DFT results

1. potassium tetrafluoroargentate(III) (space group C2/m, No. 12): r2SCAN calculated band gap 2.3 eV
2. rubidium aluminum sulfate (space group P-3m1, No. 164): DD-r2SCANH with spin-orbit coupling excess of the least direct gap over the band gap by DD-r2SCANH 0.03 eV
3. Mg3SbN (space group Pm-3m), start: r²SCAN: GW (G₀W₀@r2SCAN) calculated band gap 1.7 eV [lab value: Mg3SbN (Pm-3m): smallest direct gap = 1.3 eV (film, 295 K, optical absorption onset)]
4. sodium silver zinc telluride (Na2Ag2ZnTe3) (space group P6_3mc, No. 186): r2SCAN volume 26 Å³ per atom
5. Be1 Cu2 Si1 Te4 (space group I-42m, No. 121): r2SCANh calculated band gap 0.9 eV
6. francium potassium yttrium chloride (Fr2KYCl6) (space group Fm-3m, No. 225): GW (G₀W₀@r2SCAN) calculated band gap 8.1 eV
7. Ti6Ni16Si7 (space group Fm-3m): r2SCAN+rVV10 energy of formation -0.7 eV per atom
8. CoFe2SiN4 (space group Pmn21): r2SCAN volume 11 Å³ per atom
9. Cs3ZrAs2 (space group Ibam): r2SCAN+rVV10 volume 40 Å³ per atom
10. cubic perovskite AgNiF3: r2SCAN density 6.08 g/cm³, energy above competing phases 17 meV/atom, cohesive energy 3.84 eV/atom
11. copper manganese oxide (Cu2Mn3O8) (space group C2/m, No. 12): PBE+U net moment 0.5 μB per atom
12. tungsten sulfoselenide (space group R-3m, No. 166): r2SCAN+rVV10 energy of formation -0.7 eV per atom